Simulation summary

RbCeOSe (Pmm2), (001) plane strained biaxially by +3.6% by PBEsol -> average DOS within approximately ±0.2 eV of the Fermi level 1.594 states/eV per atom, average electron speed at the Fermi level 0.415 10⁵ m/s, spin polarisation of the electronic states near the Fermi level 97.25 %, largest local spin magnetic moment μ_spin 0.749 Bohr magnetons, strain energy per atom 12.16 meV atom⁻¹, avg. in-plane stress (+ = tension) 1.774 GPa
SiC (R-3m), +0.8% uniaxial strain along [11-20] by PBE -> mean ε_trans -0.097 %
AuCuIn8 (C222), -4.5% biaxial strain in the (001) plane by PET-OMat-S (machine-learned potential) -> atomic volume 24 Å^3/atom
V6GeSi (Pm-3), [001] axis strained uniaxially by +0.5% by PET-OMat-S (machine-learned potential) -> atomic volume 13 Å^3/atom
W3VS7Se (P3m1) by PBEsol -> magnetic moment 0.1 Bohr magnetons per atom
WMoO6, two-dimensional (2D) nanosheet, +2% in-plane biaxial strain by HSE06 -> calculated E_g^dir 3.880 eV
Mg2PI (P3m1) by PBE+D3(BJ) (remark: without LO-TO splitting) -> ω_max(Γ) 411 1/cm
SnSi9 (I-4) by GFN1-xTB (tight binding) -> bulk modulus K 86 GPa
Y3AlIn2N6 (P31m) by PET-OMat-S (machine-learned potential) (remark: without LO-TO splitting) -> ω_max(Γ) 646 1/cm
ErAuSn (F-43m) by PBE -> mass per unit volume 10.30 g/cm3, mean distance to the closest neighbouring atom 2.935 angstrom, unit-cell edge length a 6.777 angstrom, average of the 4 shortest interatomic distances from the Er site 2.935 angstrom; vs experimental value: a = 6.605 Å (powder X-ray diffraction)
iron monoboride (I41/amd) by MACE-MPA-0 (machine-learned potential) -> heat of formation -0.4 eV atom⁻¹; vs experimental value: FeB (Pnma): formation enthalpy -71.13 kJ/mol (298 K)
HfZrW3Ti3Si8 (Pmm2), (001) plane strained biaxially by +2.4% by BLYP -> average DOS within approximately ±0.4 eV of the Fermi level 0.561 states/eV per atom
ScCu2InO4 (P-3m1), -1.5% biaxial strain in the (0001) plane by MACE-MPA-0 (machine-learned potential) -> atomic volume 13 Å^3/atom
B2 AlPd (Pm-3m), +1.6% [110] uniaxial strain, lateral dimensions fixed by PBEsol -> mean distance to the closest neighbouring atom 2.635 angstrom, shortest center-to-vertex distance in the Pd coordination polyhedron 2.635 angstrom, longest Pd–neighbour distance in the first coordination sphere 2.663 angstrom
Al3B5N8 (Pmm2) by rev-vdW-DF2 -> unit-cell edge length a 5.447 angstrom, length of lattice vector b 6.535 angstrom, unit cell dimension c 4.824 angstrom, mass per unit volume 2.389 g/cm3, mean distance to the closest neighbouring atom 1.515 angstrom
PbFCl-type zirconium oxysulfide by PBEsol -> atomic volume 13 Å^3/atom; vs experimental value: ZrOS (P213): volume 15.40 Å³/atom (diffraction)
BiAlO3 (R-3), at 4.5 GPa by PBEsol -> unit-cell edge length a 5.007 angstrom, mass per unit volume 7.458 g/cm3, mean distance to the closest neighbouring atom 1.932 angstrom; vs experimental value: BiAlO3 (perovskite, R3c) at ambient pressure: density 8.201 g/cm³ (from unit-cell volume)
fcc indium by PBE -> atomic volume 28 Å^3/atom; vs experimental value: In (I4/mmm): volume 26.14 Å³/atom (diffraction)
lithium tantalate (C2/c) by PBE -> atomic volume 12 Å^3/atom; vs experimental value: LiTaO3 (R3c): volume 10.57 Å³/atom (293 K, diffraction)
MnFe2Pd4Ni5 (Pmm2), (001) plane strained biaxially by -2% by PBEsol -> average DOS within approximately ±0.4 eV of the Fermi level 0.835 states/eV per atom, spin polarisation of the electronic states near the Fermi level -39.34 %, largest local spin magnetic moment μ_spin 3.388 Bohr magnetons, strain energy per atom 8.593 meV atom⁻¹, avg. in-plane stress (+ = tension) -5.969 GPa
Sn2Si4C3Ge3 (P3m1), at 1 GPa by rev-vdW-DF2 -> unit-cell edge length a 3.127 angstrom, unit cell dimension c 23.30 angstrom, mass per unit volume 5.079 g/cm3, mean distance to the closest neighbouring atom 2.177 angstrom, shortest center-to-vertex distance in the C coordination polyhedron 1.867 angstrom, longest C–neighbour distance in the first coordination sphere 1.921 angstrom
FeCo5 (Cm), sheared by +3.6% between the [001] and [010] axes by PBEsol -> magnetic moment 1.7 Bohr magnetons per atom
In4AlP2Sb3 (Imm2), ε_biax = +1% in the (001) plane, all other strains zero by PBE0 -> calculated band gap E_g 1.1 eV
Cs2AuTlI6 (P4/mmm), at 8 GPa by PBEsol -> atomic volume 34 Å^3/atom